Computed values

Task: estimate the PET-OMat-S (machine-learned potential) result for Be<sub>12</sub>V (I4/mmm).
Answer: enthalpy of formation -0.13 eV atom⁻¹

Q: What does optPBE-vdW give for ScMnGe (Pnma) (remark: not the ground state)?
A: The enthalpy of formation is -0.53 eV atom⁻¹.

Q: What does rVV10 give for NbO<sub>2</sub> (Fmm2)?
A: The atomic volume is 12.7 Å^3/atom.
In the lab, NbO2 (I41/a) shows a volume of 11.68 Å³/atom (diffraction).

Q: What does AM05 give for AgAuCu<sub>3</sub>In (P-3m1) (0% unlike-species pairs, P-3m1 ordering) (remark: doubtful: it includes the strain energy of another functional's geometry)?
A: The energy relative to the P3m1 ordering is 27.60 meV per atom.

Q: What does PBEsol give for LiFeS<sub>2</sub> (I-42d)?
A: The net magnetization is 0.00 μB/atom.

Task: estimate the LDA+SOC result for UIrSi (Pnma) (biaxially strained by +1.5% in the (001) plane).
Answer: near-Fermi-level density of states (DOS, window half-width ≈ 0.4 eV) 1.830 states/eV per atom, max. atomic spin moment m<sub>s</sub> 0.523 Bohr magnetons and maximum magnitude of the site-projected orbital moment 0.593 Bohr magnetons

Task: estimate the SG4 result for C2H5O3Re (P21/c) (at 6 GPa).
Answer: effective mass of electrons 3.03 m0

Q: What does BEEF-vdW give for BeMg<sub>3</sub>TeS<sub>3</sub> (Amm2)?
A: The atomic volume is 23.2 Å^3/atom.

Task: estimate the SOGGA result for NbCu<sub>2</sub>Al (P6<sub>3</sub>/mmc).
Answer: calculated E<sub>g</sub> 0.00 eV

Q: What does MACE-MPA-0 (machine-learned potential) give for PbHgSSe (Cm)?
A: The enthalpy of formation is -0.30 eV atom⁻¹.

Q: What does PET-MAD-S 1.6 (machine-learned potential) give for Zr<sub>2</sub>WAl<sub>2</sub> (P4/mbm)?
A: The single-crystal elastic constant C44 is 104.3 GPa, the Poisson's ratio (Hill) is 0.264, the longitudinal sound speed in the polycrystalline material is 5.401 km/s, the isotropic aggregate V<sub>S</sub> is 3.058 km/s and the θ<sub>D</sub> from the mean sound velocity is 383.1 K.

Task: estimate the r2SCAN result for HgZnSe2 (P63mc).
Answer: K<sub>0</sub> 56 GPa